HSE06@PBE run on monoclinic GeSiO₄ (0 1 0) surface [P2₁/c], 4.4 Å thick film finished: CBM depth below vacuum = 5.24 eV
PBE+D2 run on rhombohedral InAlN₂ (indium aluminum nitride) [R-3m], O_{N} defect, 1-in-14 replacement finished: calculated largest energy gap near the Fermi level = 1.309 eV, calculated energy of the lowest unoccupied state relative to the highest occupied state = 0.000 eV; vs lab value: Al0.5In0.5N (alloy, wurtzite, P63mc): optical gap 2.56 eV (film, sputtered on sapphire, degenerate n-type 10^20-10^21 cm-3, Burstein-Moss shifted)
BLYP run on ZrPtSi2 [Pmn21], (100) surface, 4.1 Å film finished: work function Φ = 4.14 eV
r²SCAN run on antifluorite K₂S finished: V/N = 33.9 Å3/atom; vs lab value: volume 33.65 Å³/atom (diffraction)
PET-OMat-S (machine-learned potential) run on orthorhombic NiGe (0 1 0) surface [Pnma], 6.9 Å thick film finished: surface energy per unit area = 1.36 J/m^2
MACE-MPA-0 (machine-learned potential) run on monoclinic Na₄Mg₄Sb₃P [Cm] finished: S-wave velocity of the polycrystalline material = 2.120 km/s, Debye temperature ΘD from the average sound velocity = 224.5 K
r²SCAN+D3(BJ)-ATM run on hexagonal Sr₃BPO₃ [P6₃/mmc] finished: calculated largest energy gap near the Fermi level = 2.595 eV, calculated energy of the lowest unoccupied state relative to the highest occupied state = 2.595 eV
r²SCAN run on orthorhombic CrB (chromium boride) [Cmcm] finished: density of states within about 0.4 eV of the Fermi energy = 0.620 states/eV per atom
PBEsol run on AgAuY2O4 [P-6m2] finished: lattice parameter a = 3.512 angstrom, c = 12.10 angstrom
PBE run on Pt₃SeS₅, sheet (remark: doubtful) finished: ionization energy = 6.36 eV
PBEsol run on hexagonal WMo₃N₄ (tungsten molybdenum nitride) [P-6m2], (11-20)-oriented surface, 5.7 Å thick film finished: surface energy per unit area = 2.67 J/m^2
rVV10 run on VOCl [Pmmn], neutral Ar interstitial, under +1.5% of biaxial strain in the (001) plane, 24-atom cell finished: total magnetization of the cell = 16 μB, largest single-site spin moment (m_max) = 1.535 μB
HSE06@PBE run on monoclinic Ga₂Al₅PAs₆ [Cm] finished: calculated energy band gap = 2.08 eV
PBEsol run on orthorhombic ZrNbW₂N₄ (zirconium niobium tungsten nitride) [Pmm2], neutral Hᵢ defect, cell size N_atoms = 32 (remark: doubtful) finished: density of states within about 0.4 eV of the Fermi energy = 0.306 states/eV per atom
SCAN run on MnP-type PtSi, Zn_{Pt} defect, 1-in-16 replacement (remark: doubtful: it includes the strain energy of another functional's geometry) finished: substitution energy = 2.55 eV
PBEsol run on monoclinic Co₂GeSi [P2₁], neutral V_{Co} defect (next to 6 Co, 3 Ge and 4 Si), 32-atom cell, μi = μi(pure element) finished: E_form = 1.26 eV
PBEsol run on triclinic Mg-Al compound MgAl₄ [P-1], Pb_{Mg} defect, 1-in-7 replacement finished: substitution energy = 0.84 eV
PBEsol run on orthorhombic Ag-Cu-Sn compound AgCu₅Sn₂ [Amm2], Au_{Cu} defect (site 1 of 3), 20% Au substitution finished: density of states within about 0.4 eV of the Fermi energy = 0.270 states/eV per atom
r²SCAN run on CdZn₃S₄ (cadmium zinc sulfide), (11-20) film, roughly 8 angstroms thick, using the ordered phase's crystallographic axes, outermost sulfur atoms replaced by selenium finished: CBM depth below vacuum = 3.65 eV
PBE run on orthorhombic HfTiVN₃ (hafnium titanium vanadium nitride) [Imm2] finished: V/N = 10.2 Å3/atom
r²SCAN run on tetragonal Fe-Pt-Ni compound FePt₂Ni [P4/mmm], neutral V_{Fe} defect, cell size N_atoms = 32 finished: density of states within about 0.4 eV of the Fermi energy = 0.551 states/eV per atom, DOS spin polarization near EF = -42.42 %, total magnetization of the cell = 36.97 μB, largest single-site spin moment (m_max) = 3.480 μB
PBE+D3(BJ) run on monoclinic FeNbSe₄ (iron niobium selenide) [Cm], sheet, 1-layer-thick film finished: density of states within about 0.2 eV of the Fermi energy = 0.270 states/eV per atom
rVV10 run on orthorhombic FeOCl [Pmmn] (remark: not the ground state) finished: enthalpy of formation = -1.09 eV per atom; vs lab value: formation enthalpy -408.4 kJ/mol (rhombic, 298 K)
r²SCAN run on B19 TiPt, Co_{Pt} defect, 1-in-16 replacement finished: density of states within about 0.4 eV of the Fermi energy = 0.918 states/eV per atom